- manganese(III) oxide in C2/c: r2SCAN+U+rVV10 formation energy -1.93 eV per atom [measured: Mn2O3 (cubic, Ia-3): formation enthalpy = -971.1 kJ/mol (293 K)]
- ZrFe4Al in F-43m: r²SCAN net magnetic moment 1.25 μB per atom
- Mn2VO6 in P42/mnm: B3LYP computed band gap 2.33 eV
- titanium dioxide in Pbcn: r²SCAN density 4.28 g/cm³, cohesive energy 6.77 eV/atom [measured: TiO2 (phase not stated): cohesive energy = 456 kcal/mol (total bonding energy per mole of formula units); TiO2 (tetragonal): density = 4.27 g/cm³]
- strontium orthostannate in P4_2/ncm: DD-r2SCANH with spin-orbit coupling excess of the least direct gap over the band gap by DD-r2SCANH 0.00 eV
- Ni4CuAl3 in Im-3m: GGA-PBE net magnetic moment 0.00 μB per atom
- Rb2KFeF5 in Pccn: r2SCAN+U formation energy -2.75 eV per atom
- Mn2FeO4 in C2/c: r²SCAN computed least direct gap 0.37 eV
- VMnSi in Pnma, double counting: fixed, kelvin: 600: PBEsol+DMFT at 600 K with a fixed double counting magnetic ions' share of the states at the poorer edge of the gap by DMFT, taken as 0 if there is no gap or a wide band sets it 0.0 %, mean lasting moment of the Mn atoms by DMFT 1.6 μB
- iron carbonate in C2/c: r2SCAN+U net magnetic moment 0.00 μB per atom
- LuCuSn in P63mc: r²SCAN shear modulus 61.1 GPa, Young's modulus 149 GPa
- SrAg2TiSe4 in I222: HSEsol formation energy -1.04 eV per atom
- K3Au(N3)2 in P-3m1: HSE computed least direct gap 3.02 eV
- silver aluminate in P6_3/mmc: r²SCAN formation energy -2.18 eV per atom
- EuMgHF3 in Cmc21: r²SCAN net magnetic moment 1.17 μB per atom
- MgMnAs in P4/nmm: r²SCAN volume 17.3 Å³ per atom
- Mn2FeGe in Cmcm: r²SCAN largest atomic moment 3.18 μB, magnetisation 1.92 T, size of the spin polarisation at Fermi level 14 %, lead of parallel spins over the best other order 40 meV per magnetic atom
- KCrCl3 in Pnma: r²SCAN net magnetic moment 0.80 μB per atom
- Na2HgF4 in Cmmm: HSE net magnetic moment 0.00 μB per atom
- Ru2WSi in Fm-3m, no spin: r²SCAN formation energy -0.01 eV per atom
- silver perrhenate in C2/m: DD-r2SCANH with spin-orbit coupling computed band gap 5.25 eV
- KSiF5·H2O in Cm: r2SCAN+rVV10 volume 10.8 Å³ per atom
- ThAsTe in P4/nmm: GGA-PBE formation energy -1.17 eV per atom
- Cs3InBr6 in P2_1/c: r2SCAN+rVV10 volume 40.7 Å³ per atom
- Li8ON2 in R-3m: HSE computed least direct gap 3.87 eV, density 1.81 g/cm³
- Cs2CdCrCl6 in P4_2/mnm: GGA-PBE largest atomic moment 3.33 μB, magnetisation 0.16 T, lead of parallel spins over the best other order 9 meV per magnetic atom
- CaMg2Bi2 in P-3m1: r2SCAN+rVV10 formation energy -0.70 eV per atom
- calcium manganite in R-3: r²SCAN formation energy -2.57 eV per atom [measured: CaMnO3 (Pnma): formation enthalpy = -1238 kJ/mol (powder)]
- Cs2Pa(O2)F5 in P1: r²SCAN computed band gap 2.62 eV
- MgZrF6 in Fm-3m: GGA-PBE shear modulus 35 GPa, Young's modulus 91 GPa
- Ba2CeF8 in I4/mmm: r²SCAN volume 20.0 Å³ per atom
- ZrTi2N3I3 in Pmmn: GGA-PBE formation energy -1.23 eV per atom